According to r²SCAN, the (100) face of ordered SrZr$_{0.5}$Ti$_{0.5}$O$_3$ (I4/m) (8.4 Å slab) has an E$_{vac}$ − E$_{CBM}$ of 2.90 eV.
At the r²SCAN level, a neutral Si vacancy (site 8 of 9) in Ge2Si9C (P3m1) (48-atom cell) shows a calculated gap between the highest occupied and lowest unoccupied levels of 0.000 eV.
According to r²SCAN+D3(BJ), In3Te4 (R-3m) has a DOS within ~0.4 eV of E$_F$ of 0.221 states/eV per atom.
At the LDA level, a sheet of In2SbCl (P-6m2) (3 layers) (remark: doubtful) shows a workfunction of 3.60 eV.
At the PBEsol level, a (001) slab of trititanium pentoxide (Ti$_3$O$_5$) (~10 Å thick, outermost Ti replaced by Hf) shows a workfunction of 2.62 eV.
At the SevenNet-l3i5+D3(BJ) (machine-learned potential) level, YInAlGaO6 (R3) shows a V/N of 11.3 Å³ per atom.
At the r²SCAN+SOC level, a neutral Nb-on-Al antisite defect in TiNbRu$_4$Al$_2$ (R$\bar{3}$m) (32-atom supercell, referenced to the pure elements) (remark: doubtful: it includes the strain energy of another functional's geometry) shows a ΔE$_f$ of 0.61 eV.
According to PBEsol, the (11-20) surface of RuIr (R-3m) (8.1 Å film) has a workfunction of 4.70 eV.
According to PBE, the (11$\bar{2}$0) face of PbSiGe$_2$ (P3m1) (6.3 Å slab) has a surface formation energy of 0.49 J/m^2.
At the non-SCC DFTB (tight binding) level, the (001) face of stishovite (silicon dioxide) (5.4 Å slab) shows a surface formation energy of 0.40 J/m^2. Measurements on SiO2 (phase not stated) find a mean surface energy of 0.287 J/m² (surface free energy in vacuo).
According to PBE0, NaI$_3$O$_8$ (P$\bar{4}$) has a calculated band-gap energy of 5.23 eV.
At the HSE06@PBE level, the (001) face of silicon (Si) (H-capped slab of thickness 10.9 Å) shows a calculated band-gap energy of 1.82 eV. When bulk Si (cubic, Fd-3m) is measured, the band gap is 1.12 eV (298 K).
At the PBE level, the (110) face of RhPtAl$_2$ (P4/mmm) (8.8 Å slab) shows a DOS within ~0.2 eV of E$_F$ of 0.325 states/eV per atom.
At the r²SCAN+rVV10 level, C49 titanium disilicide (remark: doubtful: it includes the strain energy of another functional's geometry) shows an E$_{form}$ of -0.57 eV/atom. In experiments on TiSi2 (Fddd), the formation enthalpy is -171 kJ/mol (solute-solvent drop calorimetry).
At the PBE+D3(BJ) level, a nanosheet of ordered Sb$_2$Se$_{1.5}$S$_{1.5}$ (Pmn2$_1$) (2L) shows an E$_{vac}$ − E$_{CBM}$ of 4.26 eV.
At the revPBE+D3(BJ) level, Ga$_2$AsCl (Pmn2$_1$) (remark: doubtful: it includes the strain energy of another functional's geometry) shows an E$_{form}$ of -0.42 eV/atom.